Calculated properties

Crystal, Symmetry, System, measured, Method, Result
Ge6SnSe8, R-3, +1.2% shear strain between [1-100] and [0001], -, rev-vdW-DF2, calculated smallest direct gap 0.296 eV
C5RuSe5, C2/c, at 8 GPa, -, hybrid DFT (HSE06), calculated smallest direct gap 1.142 eV; hole mass (harmonic mean over directions) 0.842 m_e
trigonal MoWAs2Br2, "P3m1, No. 156", under biaxial strain of -1% in the (0001) plane, -, HSE06+D3(BJ), calculated smallest direct gap 1.548 eV
monoclinic tin tetrafluoride, "C2/c, No. 15", -, -, mTASK, calculated smallest direct gap 4.861 eV
rhombohedral Al3GaIn3Sb7, "R3m, No. 160", -, -, DFT (r2SCAN), calculated smallest direct gap 0.256 eV
orthorhombic Zn4HgS3Se2, "Imm2, No. 44", under biaxial strain of +2.4% in the (100) plane, -, hybrid DFT (HSE06), "calculated smallest direct gap 1.756 eV; energy relative to the unstrained cell 9.406 meV/atom; mean in-plane stress, positive in tension 2.840 GPa"
tetragonal Cu2SrO2, "I4_1/amd, No. 141", under biaxial strain of -1% in the (100) plane, "unstrained Cu2SrO2 (tetragonal, I41/amd): optical gap = 3.3 eV (direct, approximate)", rSCAN, calculated smallest direct gap 2.123 eV
triclinic C17H15NO4, "P1, No. 1", under biaxial strain of -1% in the (001) plane, -, HSE06+D3(BJ), calculated smallest direct gap 3.386 eV
monoclinic SrBaGeAs2, "P2_1, No. 4", under biaxial strain of +0.75% in the (001) plane, -, hybrid DFT (HSE06), calculated smallest direct gap 1.278 eV
ZrTiO4, P-421m, "+2% uniaxial strain along [001], other dimensions held", "unstrained ZrTiO4 (alloy, Pbcn): band gap = 3.65 eV (diffuse reflectance at room temperature)", GW (G0W0 from r2SCAN), calculated smallest direct gap 3.903 eV
monoclinic Co4AsP3O4, "Cm, No. 8", -, -, DFT (PBEsol), calculated smallest direct gap 0.583 eV
monoclinic InAgCdMgS4, "Cm, No. 8", -, -, HSEsol, calculated smallest direct gap 1.430 eV; median energy of the optical transitions 6.861 eV
triclinic TiSOCl6, "P-1, No. 2", -, -, HSE06+D3(BJ), calculated smallest direct gap 3.760 eV
orthorhombic sulfur(IV) oxide, "Aea2, No. 41", +0.8% uniaxial deformation along [100], -, PBEsol+D3(BJ), calculated smallest direct gap 3.403 eV
calcium metagermanate wollastonite, "P-1, No. 2", under biaxial strain of +2.4% in the (001) plane, -, DFT (PBEsol), calculated smallest direct gap 3.460 eV
monoclinic BiAs7S12, "Pm, No. 6", -, -, LC-ωPBE, calculated smallest direct gap 5.743 eV
cinnabar-type mercuric selenide, "P3_221, No. 154", -, HgSe (F-43m): band gap = 0.0 eV (zero-gap material), TASK, calculated smallest direct gap 1.513 eV
2H-strontium nickelate, -, 6 GPa, -, hybrid DFT (HSE06), calculated smallest direct gap 3.198 eV; median energy of the optical transitions 5.542 eV
2H-CuYO2, "P6_3/mmc, No. 194", under biaxial strain of -1.5% in the (0001) plane, -, GW (G0W0 from r2SCAN), calculated smallest direct gap 3.728 eV; median energy of the optical transitions 7.902 eV
monoclinic C4H3N3, "Pc, No. 7", +1.5% uniaxial deformation along [001], -, HSE06+D3, "calculated smallest direct gap 5.650 eV; energy relative to the unstrained cell 0.357 meV/atom; uniaxial stress, positive in tension 0.739 GPa"
rhombohedral SnZnCl6, "R-3, No. 148", "under biaxial strain of +3% in the (0001) plane, other dimensions fixed", -, hybrid DFT (HSE06), "calculated smallest direct gap 3.040 eV; energy relative to the unstrained cell 4.787 meV/atom; mean in-plane stress, positive in tension 1.267 GPa"
tetragonal SrBaCl4, "P4/mmm, No. 123", under biaxial strain of +0.8% in the (110) plane, -, PBE0, calculated smallest direct gap 7.152 eV
tetragonal Cu2BeGeS4, "I-4, No. 82", under biaxial strain of -1% in the (001) plane, -, HSE12s, calculated smallest direct gap 2.789 eV; median energy of the optical transitions 7.102 eV
tetragonal Sr2AgLiTe2F2, "P-4m2, No. 115", -, -, DFT (PBEsol), calculated smallest direct gap 1.915 eV
monoclinic Mo2W2S2Te5Se, "Cm, No. 8", under biaxial strain of +1.5% in the (001) plane, -, HSE06+D3, "calculated smallest direct gap 1.494 eV; energy relative to the unstrained cell 5.907 meV/atom; mean in-plane stress, positive in tension 2.754 GPa"
tetragonal tellurium dioxide, "P-42_1m, No. 113", -, "TeO2 (alpha-TeO2 (paratellurite), P41212): smallest direct gap = 3.79 eV (powder, diffuse reflectance spectroscopy)", QSGW, calculated smallest direct gap 6.309 eV
cyclododecasulfur (sulphur), -, under biaxial strain of -3% in the (001) plane, -, r2SCANh, calculated smallest direct gap 3.098 eV
trigonal Sn4HfSe10, "P-3m1, No. 164", -, -, HSE06@PBE, calculated smallest direct gap 1.607 eV
Ge2BiSbTe5, P1, -, -, hybrid DFT (HSE06), calculated smallest direct gap 0.468 eV
BiAlCl6, R-3, -, -, TASK, calculated smallest direct gap 4.714 eV
rhombohedral boron monoselenide, "R-3m, No. 166", 2 GPa, -, HSE03, calculated smallest direct gap 3.697 eV; hole mass (harmonic mean over directions) 0.481 m_e
monoclinic Al6Ga2N6AsP, "Cm, No. 8", -, -, LAK, calculated smallest direct gap 0.264 eV